[r²SCAN+rVV10] orthorhombic Ag2ZnSnTe2S2 (No. 42): V/N = 26.8 Å³/atom
[r²SCAN] HfTa2C2 (Immm): V/N = 13.7 Å³/atom
[r²SCAN] triclinic ReSi7O16 (No. 1): V/N = 15.5 Å³/atom
[GGA-PBEsol] antiperovskite Sc3InN: V/N = 17.2 Å³/atom; vs experiment: volume 17.60 Å³/atom (diffraction)
[r²SCAN] tetragonal Pt4Cu3Ge (No. 139): V/N = 13.7 Å³/atom
[r²SCAN+U] triclinic Nd8NiGa7O24 (No. 2): V/N = 11.6 Å³/atom
[r²SCAN+rVV10] hexagonal Ti3Mo2Si3 (No. 193): V/N = 15.0 Å³/atom
[HSE06+D3] monoclinic (NSF3)15(NTeF3) (No. 8): V/N = 15.9 Å³/atom
[r²SCAN+rVV10] monoclinic FeSbTe (No. 14): V/N = 20.2 Å³/atom
[r²SCAN+rVV10] monoclinic Co2Al9 (No. 14), spin polarisation off: V/N = 14.6 Å³/atom
[r²SCAN] Gd2Mo2O7 (Fd-3m): V/N = 12.6 Å³/atom
[r²SCAN+rVV10] tetragonal ThSnTe (No. 129): V/N = 29.5 Å³/atom